First-principles data

SnPbO3 (No. 148), pressurized to 9 GPa; PBEsol; calculated direct band gap 2.306 eV; vs measured: SnPbO3 (Fd-3m) at ambient pressure: band gap 2.8 eV (powder, UV-vis diffuse reflectance)
CdIrSr2 (No. 8), +2.25% (001) biaxial strain; MACE-MPA-0 (machine-learned potential); wavenumber of the lowest-lying optical phonon at the Brillouin zone centre (negative if imaginary) 69.07 cm⁻¹
SbBPAs (No. 25); PBEsol; wavenumber of the lowest-lying optical phonon at the Brillouin zone centre (negative if imaginary) 79.94 cm⁻¹
A15 RhNb3; r²SCAN; average volume per atom 17.0 Å³/atom; vs measured: volume 16.73 Å³/atom (diffraction)